Calculations on IrPt$_{4}$ [#87] (ε_[110] = -2%, uniaxial) with MACE-MPA-0 (machine-learned potential) yield an average volume per atom of 15.3 Å^3/atom.
With DFT (PBEsol), we obtain for Cd3PI3 [Pm] an average volume per atom of 35.1 Å^3/atom.
With OFR2, we obtain for Sr2Cd4AlInSi2 [C2] (at 1 GPa) an average volume per atom of 22.9 Å^3/atom.
With DFT (PBEsol), we obtain for L10 AuCu (ε_[100] = +1%, uniaxial) an average volume per atom of 14.2 Å^3/atom. When unstrained AuCu (P4/mmm) is measured, the volume is 14.39 Å³/atom (diffraction).
Calculations on Br [Fmmm] (at 2 GPa) with vdW-DF3-opt2 yield an average volume per atom of 28.7 Å^3/atom. In experiments on Br (Cmce) at ambient pressure, the volume is 32.57 Å³/atom (123 K, diffraction).
Calculations on Pb$_{2}$Sn$_{2}$Se$_{2}$STe [#8] ((001) in-plane biaxial strain of +1%) with DFT (PBEsol) yield an average volume per atom of 28.1 Å^3/atom.
With HSE06 hybrid DFT, we obtain for NbNiCo$_{4}$ [#216] (remark: doubtful) an average volume per atom of 12.3 Å^3/atom.
Calculations on ordered AlP$_{0.5}$As$_{0.5}$ [#156] with r²SCANh yield an average volume per atom of 21.5 Å^3/atom.
Calculations on AcLu$_{3}$O$_{6}$ [#8] with HSE06 hybrid DFT yield an average volume per atom of 14.3 Å^3/atom.
Calculations on Pd$_{5}$CdSe [#123] with r2SCAN meta-GGA yield an average volume per atom of 16.4 Å^3/atom.
With r²SCAN+D3(BJ), we obtain for Mg2Zn3S5 [R3m] an average volume per atom of 20.5 Å^3/atom.
Calculations on ZrNbW$_{4}$ [#216] with DFT (PBEsol) yield an average volume per atom of 17.6 Å^3/atom.
With PET-OMAD-S (machine-learned potential), we obtain for B2 ZnY [#221] an average volume per atom of 21.8 Å^3/atom. Experimentally, it has a volume of 22.90 Å³/atom (diffraction).
With r2SCAN meta-GGA, we obtain for In2As [P63/mmc] an average volume per atom of 23.9 Å^3/atom.
With DFT (PBEsol), we obtain for ordered Sc$_{0.5}$Al$_{0.5}$N [#123] an average volume per atom of 9.9 Å^3/atom.
With r2SCAN meta-GGA, we obtain for YCuSi [#63] an average volume per atom of 18.6 Å^3/atom. Experimentally, YCuSi (P63/mmc) has a volume of 18.49 Å³/atom (diffraction).
Calculations on triclinic CuZnI3Br [P1] with HSE06+D3(BJ) yield an average volume per atom of 30.5 Å^3/atom.
Calculations on tetragonal silicon disulfide [#122] with SCAN+rVV10 yield an average volume per atom of 21.6 Å^3/atom. As measured, it has a volume of 21.34 Å³/atom (diffraction).
With SevenNet-l3i5+D3(BJ) (machine-learned potential), we obtain for WMo$_{2}$S$_{5}$Te [#156] an average volume per atom of 18.2 Å^3/atom.
Calculations on ZrTaRu [#107] with r2SCAN meta-GGA yield an average volume per atom of 17.7 Å^3/atom.
Calculations on NaIBr6 [R-3] with r²SCAN-L yield an average volume per atom of 32.6 Å^3/atom.
Calculations on MnInNO [#26] with DFT (PBEsol) (remark: not the ground state) yield an average volume per atom of 14.2 Å^3/atom.
With HSE06 hybrid DFT, we obtain for RbYS$_{2}$ [#164] an average volume per atom of 27.6 Å^3/atom. Measurements on RbYS2 (R-3m) find a volume of 26.95 Å³/atom (302 K, diffraction).
Calculations on B2 cobalt aluminide with DFT (PBEsol) yield an average volume per atom of 11.2 Å^3/atom.